Calculated properties

With HSE06, we obtain for a neutral P interstitial in Ga3P2As [Pmn21] (24-atom cell) a calculated max. energy gap near EF of 0.746 eV and a calculated ε(lowest unoccupied) − ε(highest occupied) of 0.000 eV.
As measured, undoped Sr2SnO4 (Cmce) has an optical gap of 4.6 eV (roughly, at an unstated temperature, by optical absorption). With HSE06, we obtain for Ru_Sn in tetragonal Sr2SnO4 [P4_2/ncm, tetragonal] (1 in 4) (remark: doubtful) a calculated max. energy gap near EF of 2.006 eV.
In the lab, undoped TeO2 (α, P41212) shows an optical gap of 3.75 eV. With WC, we obtain for Cu substituting for Te in alpha-TeO2 [P41212] (1 in 16) (remark: doubtful: the moment doesn't fit the electron count, so bands are partly filled on this k-mesh) a calculated max. energy gap near EF of 1.936 eV and a calculated ε(lowest unoccupied) − ε(highest occupied) of 0.000 eV.
With r2SCANh, we obtain for Te_Se (q = 0) (site 2 of 2) in trigonal Zn6Se5Te [P31m, trigonal] (36-atom cell) a calculated max. energy gap near EF of 2.306 eV and a calculated ε(lowest unoccupied) − ε(highest occupied) of 2.306 eV.
With HSE06, we obtain for a free-standing 2D crystal of InTe a calculated max. energy gap near EF of 2.041 eV and a calculated ε(lowest unoccupied) − ε(highest occupied) of 2.041 eV.
Calculations on trigonal MgCd3Zn2Se6 [P3m1, trigonal] with HSE06 yield a calculated max. energy gap near EF of 1.802 eV and a calculated ε(lowest unoccupied) − ε(highest occupied) of 1.802 eV.
Calculations on tetragonal MgInAlTe4 [I-4, tetragonal] with HSE06 yield a calculated max. energy gap near EF of 2.198 eV and a calculated ε(lowest unoccupied) − ε(highest occupied) of 2.198 eV.
Experiment gives ZnTiO3 (R-3) a band gap of 3.1 eV. Calculations on LiNbO3-type ZnTiO3 [R3c, rhombohedral] with TPSSh yield a calculated max. energy gap near EF of 4.004 eV and a calculated ε(lowest unoccupied) − ε(highest occupied) of 4.004 eV.
Experiment gives MgMoO4 (C2/m) an optical gap of 4.97 eV (the energy at which the edge's Urbach tails converge, from 100 to 500 K, by optical absorption, on a single crystal). With DSH, we obtain for N_O (2-fold site) in monoclinic MgMoO4 [C2/c, monoclinic] (1 in 24) (remark: doubtful) a calculated max. energy gap near EF of 3.270 eV.
With LDA, we obtain for N_O (next to 2 Hf and 1 Sn) in orthorhombic HfSnO4 [Pmn2_1, orthorhombic] (12.5% N) (remark: doubtful) a calculated max. energy gap near EF of 1.004 eV.
Calculations on Li_Na in monoclinic NaMgLaWO6 [C2/m, monoclinic] (1 in 4) with DD-RSH-CAM yield a calculated max. energy gap near EF of 6.083 eV and a calculated ε(lowest unoccupied) − ε(highest occupied) of 6.083 eV.
With HSE06, we obtain for In substituting for Pb (site 1 of 3) in Pb6S2Se3Te [P-3m1] (1 in 24) (remark: doubtful: the k-mesh, or the interpolation on it, may be too coarse) a calculated max. energy gap near EF of 0.764 eV.